YSc2AlN4 in C2 (+1.5% biaxial strain in the (100) plane) was studied in PBEsol, where its unit-cell parameter a equals 6.325 Å, its cell length b equals 12.83 Å, its lattice constant c equals 5.621 Å, its density ρ equals 4.674 g/cm³, its mean nearest-neighbour distance equals 2.169 Å and its minimum first-shell distance around Sc equals 2.147 Å.
A sheet of indium oxychloride (under an in-plane biaxial strain of +2.4%) was studied in PBE+D3(BJ), where its IP equals 7.81 eV.
Within PBEsol, rhombohedral Ti2TaNbCo8 in R3m (+4.5% [11-20] uniaxial strain, lateral dimensions fixed) (remark: doubtful) is found to have a ΔE vs. the undeformed cell of 28.62 meV atom⁻¹.
tetragonal GeSi7 in P-4m2 ((001) plane strained biaxially by -3%, remaining dimensions unchanged) was studied in GW (G0W0@PBE), where its calculated band gap equals 0.75 eV.
In the lab, Mg (P63/mmc) shows a volume of 23.79 Å³/atom (diffraction). alpha-magnesium was studied in BLYP, where its volume equals 23.2 A^3/atom.
Within AM05, trigonal MgCd2ZnO4 in P3m1 (under biaxial strain of -1% in the (11-20) plane) is found to have a conduction-band effective mass of 0.12 mₑ.
rhombohedral BiSbTe3 in R-3m (+3% [1-100] uniaxial strain, lateral dimensions fixed) was studied in PBE+D3(BJ), where its mean nearest-neighbour distance equals 3.081 Å, its minimum first-shell distance around Sb equals 3.026 Å and its maximum distance from Sb to its first-shell neighbors equals 3.197 Å.
C15 MgCu2 was studied in SevenNet-l3i5 (machine-learned potential) (remark: without LO-TO splitting), where its highest optical phonon frequency at Γ equals 317 cm⁻¹.
Within LDA, ThCr2Si2-type BaCo2As2 in I4/mmm (remark: doubtful) is found to have a formation energy from the elements of -0.67 eV/atom.
orthorhombic SnTeO4 in Cmmm was studied in PBEsol (remark: doubtful), where its lowest optical phonon frequency at Γ (imaginary shown as negative) equals -54.22 cm⁻¹.
Within PBEsol, trigonal Sr3SiSe in P3m1 (pressurized to 1 GPa) is found to have a conduction-band effective mass of 0.30 mₑ.
Within PET-OMAD-S+D3(BJ) (machine-learned potential), a sheet of Hf3S4Se2 (under an in-plane biaxial strain of +1.5%) is found to have a ΔE vs. the undeformed cell of 4.204 meV atom⁻¹ and an avg. in-plane σ2D (tension > 0) of 1.174 N/m.